With r²SCAN, we obtain for Sn7Ge4Si in P3m1 (+0.8% (0001) biaxial strain) a V/N of 30.1 Å³ per atom.

Calculations on Ti2VMoN2 in Imm2 with HISS yield a computed E_gap of 0.00 eV.

Calculations on CsRbV2N4 in F-43m with HLE16 yield a computed E_gap of 0.42 eV.

With PBEsol, we obtain for Cr2Pt4NiPd in I4/mmm a V/N of 13.8 Å³ per atom.

Calculations on Al2B4N3P3 in C222 (+1.5% uniaxial strain along [100]) with r²SCAN yield a cell parameter a of 4.571 Å, a cell length b of 13.41 Å, a unit-cell parameter c of 4.029 Å, a mass density of 3.123 g/cm3, an avg. NN distance r_NN of 1.771 Å and a smallest first-neighbour distance of phosphorus of 2.024 Å.

Calculations on InSbS in P21/m with vdW-DF2 yield a CBM effective mass of 0.16 m_0.

With PBEsol, we obtain for Rb3TaTeSePo2 in Cm a V/N of 41.4 Å³ per atom.

With HSE12, we obtain for CIN in R3m (at 4 GPa) a computed E_g^dir of 5.710 eV.

Calculations on BaGaNbO5 in C2/c with r²SCAN yield a CBM effective mass of 1.04 m_0.

With r²SCAN+SOC, we obtain for Mg3RhGa2 in Immm a DOS near E_F (about ±0.2 eV) of 0.432 states/eV per atom.

Calculations on B2 VRu in Pm-3m with HSE06 yield a V/N of 13.1 Å³ per atom. Experiment gives VRu (Pm-3m) a volume of 13.37 Å³/atom (diffraction).

Calculations on GaSbSe in Pm with PET-OMAD-S+D3(BJ) (machine-learned potential) yield a V/N of 26.7 Å³ per atom.

Calculations on Pt4Pd4ZnAg in C2/m with vdW-DF2 (remark: doubtful: it includes the strain energy of another functional's geometry) yield a ΔE_mix vs. Immm Pt2Pd2Zn and Immm Pt2Pd2Ag of 2.283 meV/atom.

Calculations on Ca2P in I41/amd with HSE06 yield a V/N of 34.0 Å³ per atom.

Calculations on In3NAsSb in P3m1 (+0.5% uniaxial strain along [1-100]) with optB86b-vdW yield a DOS near E_F (about ±0.2 eV) of 0.177 states/eV per atom.

With PBEsol, we obtain for Sn3GeO8 in P-4m2 (-2% (110) biaxial strain) a lowest optical phonon frequency at Γ (imaginary shown as negative) of 46.25 1/cm, a mean clamped-ion dielectric constant of 4.197 and a polarization-averaged long-wavelength refractive index of 2.049.